First-principles data

51R-SiC, (0001) in-plane biaxial strain of +0.5% by DFT-r2SCAN -> unit-cell parameter a 3.093 angstrom, unit-cell parameter c 128.3 angstrom, D<sub>calc</sub> 3.195 g/cc, mean nearest-neighbour distance 1.890 angstrom, minimum first-shell distance around C 1.888 angstrom, maximum distance from C to its first-shell neighbors 1.895 angstrom; vs measured: unstrained SiC (51R, R3m): a = 3.08, c = 129 Å, density 3.218 g/cm³ (300 K)
SnGeSeTe, sheet, +1.6% uniaxial strain along a shortest lattice vector, other dimensions held by rev-vdW-DF2 -> computed E<sub>gap</sub> 0.70 eV
Ru<sub>2</sub>CoNiSi<sub>8</sub> [#160] by vdW-DF-C09 -> enthalpy of formation -0.35 eV atom⁻¹
MgSn5O6 [Cm] by r2SCAN+D3(BJ) -> directional harmonic mean hole mass ⟨1/m<sub>h</sub>*⟩⁻¹ 0.782 m_0
BN [Fmm2], +1.5% biaxial strain in the (010) plane by r2SCAN+rVV10 -> V/N 9.2 Å^3/atom; vs measured: unstrained BN (F-43m): volume 5.91 Å³/atom (diffraction)
CuPt-ordered In<sub>0.5</sub>Ga<sub>0.5</sub>Sb, ε_[0001] = -1%, uniaxial by PET-OMAD-S (machine-learned potential) -> energy difference ΔE with respect to the unstrained lattice 0.709 meV atom⁻¹, longitudinal stress in uniaxial tension (+) or compression (−) -0.737 GPa
K<sub>2</sub>TaSbO<sub>6</sub> [#225] by PBE+U (remark: without LO-TO splitting) -> highest-frequency Γ mode without LO–TO splitting 831 cm^-1
CaAgAs [#189], (0001) in-plane biaxial strain of +1.6% by PBE+D3(BJ) -> energy difference ΔE with respect to the unstrained lattice 4.222 meV atom⁻¹, average in-plane stress (σ<sub>xx</sub> + σ<sub>yy</sub>)/2 (tensile > 0) 1.972 GPa
ordered Mg<sub>0.5</sub>Zn<sub>0.5</sub>O [#6], (001) in-plane biaxial strain of +0.5% by DFT-PBE -> V/N 10.0 Å^3/atom
TaHf<sub>2</sub>C<sub>3</sub> [#71] by PET-OMat-S (machine-learned potential) -> Hill shear modulus 185.8 GPa, E<sub>VRH</sub> 449.2 GPa
Cd2HgZnS4 [P3m1], -0.8% biaxial strain in the (0001) plane by PBE+D3(BJ) -> electron effective mass m* 0.09 m_0
Ni by DFT-PBE -> net magnetic moment μ 0.62 μB/atom; vs measured: saturation moment per atom 0.6 μB (bulk)
YSc<sub>2</sub>Al<sub>2</sub>N<sub>5</sub> [#166], R3m ordering, 40% unlike pairs by DFT-PBEsol -> D<sub>calc</sub> 4.724 g/cc, mean nearest-neighbour distance 2.172 angstrom
NaAgB2Te4 [I422] by PET-OMat-S (machine-learned potential) -> V/N 24.0 Å^3/atom
ordered Ge<sub>0.1</sub>Si<sub>0.9</sub> [#160], under biaxial strain of +3% in the (0001) plane, other dimensions fixed by SevenNet-0 (machine-learned potential) -> energy difference ΔE with respect to the unstrained lattice 22.48 meV atom⁻¹, average in-plane stress (σ<sub>xx</sub> + σ<sub>yy</sub>)/2 (tensile > 0) 5.367 GPa
RuCoPtSi<sub>6</sub> [#44] by DFT-r2SCAN (remark: doubtful: it relaxed to a cell whose proportions differ from the given one's by over 8%) -> density of states within about 0.2 eV of the Fermi energy 0.182 states/eV per atom
HfSiN<sub>2</sub>O [#9] by MACE-MPA-0 (machine-learned potential) -> Hill shear modulus 52.19 GPa, E<sub>VRH</sub> 136.9 GPa, Poisson's ratio (Voigt–Reuss–Hill average) 0.311, polycrystalline longitudinal elastic wave velocity v<sub>l</sub> 5.899 km s⁻¹, transverse elastic wave velocity in the polycrystal 3.088 km s⁻¹, Debye temperature from elastic constants 415.1 K
Nb<sub>5</sub>C<sub>6</sub> [#193] by DFT-PBEsol -> enthalpy of formation -0.14 eV atom⁻¹
MoCu [#166] by DFT (LDA) (remark: doubtful: it includes the strain energy of another functional's geometry) -> enthalpy of formation 0.34 eV atom⁻¹
In<sub>2</sub>Ga<sub>4</sub>As<sub>5</sub>Sb [#156] by SCAN (remark: doubtful: it includes the strain energy of another functional's geometry) -> enthalpy of formation -0.28 eV atom⁻¹
LaPt<sub>3</sub>Ga<sub>2</sub> [#191], (0001) in-plane biaxial strain of +2% by DFT-PBEsol -> density of states within about 0.2 eV of the Fermi energy 0.366 states/eV per atom, energy difference ΔE with respect to the unstrained lattice 12.15 meV atom⁻¹, average in-plane stress (σ<sub>xx</sub> + σ<sub>yy</sub>)/2 (tensile > 0) 5.141 GPa
ZrSi3O8 [P-4m2] by DFT-PBEsol -> electron effective mass m* 0.73 m_0
PbSi<sub>2</sub>C<sub>2</sub>Sn [#156] by SevenNet-l3i5 (machine-learned potential) -> V/N 17.9 Å^3/atom
Rb<sub>2</sub>LiCr<sub>3</sub>F<sub>12</sub> [#166] by PBE+U -> net magnetic moment μ 0.50 μB/atom